formula  symmetry  case  measured  method  remark  result
Ti3Al  Pmmn  -  Ti0.75Al0.25 (alloy, α2): Debye temperature = 495 K (calorimetric, low-temperature calorimetry)  r²SCAN  -  transverse speed of sound in a polycrystal 4.125 km/s; elastic Debye temperature 534.3 K
HfSi3C4  Amm2  on the lattice of TiSi3C4  -  r²SCAN  -  mean distance to the nearest neighbour 1.882 Å; mean distance from the Hf site to its 4 nearest neighbours 2.054 Å
NaIrTe₂  #194  +0.75% biaxial strain in the (0001) plane  -  PET-OMat-S (machine-learned potential)  without LO-TO splitting  top optical phonon 171 cm-1
Si₇C  #38  +3.38% shear strain between [100] and [001]  -  LAK  -  density of states within about 0.2 eV of the Fermi level 0.033 states/eV per atom
MgPt₂Ni  #65  +2.25% shear strain between [010] and [100]  -  r2SCAN+rVV10  -  density of states within about 0.2 eV of the Fermi level 0.618 states/eV per atom; mean Fermi velocity 4.685 10⁵ m/s; spin polarisation near the Fermi level -45.14 %; largest spin moment on one atom 0.848 μB; energy relative to the unstrained cell 2.528 meV/atom; shear stress 2.549 GPa
WRu3Al2  P4/mmm  -  -  GGA-PBEsol  -  calculated band gap 0.00 eV
Mg₂PN₃  #36  +2% biaxial strain in the (100) plane  -  HSE06  -  calculated smallest direct gap 5.770 eV
NaLaOsH₆  #216  -  -  HSE06  -  energy of formation -0.60 eV/atom
CeCuGe  P63/mmc  -0.8% biaxial strain in the (0001) plane  -  PET-OMat-S (machine-learned potential)  without LO-TO splitting  top optical phonon 232 cm-1
La2RhNi2  Immm  -  -  r2SCAN+rVV10  -  volume 19.2 Å³/atom
NbRuRhAl  I-4m2  -  -  GGA-PBEsol  -  calculated band gap 0.00 eV
A15 W  -  -2.4% biaxial strain in the (110) plane  -  EAM (force field)  -  energy relative to the unstrained cell 15.40 meV/atom; mean in-plane stress, positive in tension -6.904 GPa
Y₂AsO₂  #139  -  -  SCAN+rVV10  -  density of states within about 0.2 eV of the Fermi level 0.149 states/eV per atom
Ga3AlBAs5  Imm2  -  -  GGA-PBEsol  -  lowest optical phonon at the zone centre (negative if imaginary) 59.59 cm⁻¹; mean lattice thermal conductivity at 300 K 20.54 W/(m K); mean lattice thermal conductivity at 300 K with a single isotope of each element 20.84 W/(m K)
BaSr₂CaS₄  #10  -  -  DD-r2SCANH  -  calculated smallest direct gap 4.097 eV
Zr₂AuGa  #123  -  -  GGA-PBEsol  -  density of states within about 0.2 eV of the Fermi level 0.785 states/eV per atom; mean Fermi velocity 4.105 10⁵ m/s; shear modulus (Hill average) 49.25 GPa; Young's modulus (Hill average) 131.2 GPa; elastic constant C11 157.6 GPa; elastic constant C12 108.7 GPa
PtAg4Sn  C2/m  -  -  PBEsol+SOC  doubtful  density of states within about 0.2 eV of the Fermi level 0.312 states/eV per atom
zinc-blende MgSe  -  at 0.5 GPa  MgSe (Fm-3m): bulk modulus = 62.8 GPa (powder, energy-dispersive X-ray diffraction under pressure)  GGA-PBEsol  -  bulk modulus 50 GPa
Hf2Zr8CuAu  I4/mmm  -  -  SOGGA  -  calculated band gap 0.00 eV
CsCuTe  #194  -  -  r²SCAN  -  hole mass (harmonic mean over directions) 0.226 m_e
TlInS₂  #160  -  -  GGA-PBEsol  without LO-TO splitting  top optical phonon 267 cm-1
LaZn₂GaAl  #44  -  -  LDA  -  energy of formation -0.52 eV/atom
ScHfAu₂  #225  -  -  vdW-DF3-opt2  -  density of states within about 0.2 eV of the Fermi level 0.985 states/eV per atom; mean Fermi velocity 4.042 10⁵ m/s
Rb₂I₂BrCl  #8  +1.12% shear strain between [001] and [010]  -  CHGNet 0.3.0 (machine-learned potential)  doubtful: it relaxed to a cell whose proportions differ from the given one's by over 8%  energy relative to the unstrained cell 0.147 meV/atom; shear stress 0.098 GPa
Nb₂PtCu  #139  -  -  PET-OMat-S (machine-learned potential)  -  energy of formation -0.27 eV/atom
Sc3C2  P-3m1  at 10 GPa  -  r2SCAN+rVV10  -  volume 13.7 Å³/atom
SrCuIn₂Ge  #107  -  -  HSE06  without LO-TO splitting  top optical phonon 217 cm-1
half-Heusler NbIrGe  #216  -  -  r2SCAN+SOC  -  hole mass (harmonic mean over directions) 0.990 m_e
BaRhSnGe2  I4mm  on the lattice of BaNiSnGe2  -  LDA  -  density of states within about 0.2 eV of the Fermi level 0.359 states/eV per atom
Sc₂SeTe₂  #166  +2.25% shear strain between [1-100] and [11-20]  -  OFR2  -  calculated band gap 0.30 eV
CaNi₃Al₂  #191  -  -  SevenNet-l3i5 (machine-learned potential)  -  shear modulus (Hill average) 59.15 GPa; Young's modulus (Hill average) 151.6 GPa; elastic constant C11 181.6 GPa; elastic constant C12 63.43 GPa; elastic constant C13 85.92 GPa; elastic constant C33 219.3 GPa
BiSbAlS₄Br  #8  -  -  MACE-MPA-0+D3(BJ) (machine-learned potential)  without LO-TO splitting  top optical phonon 358 cm-1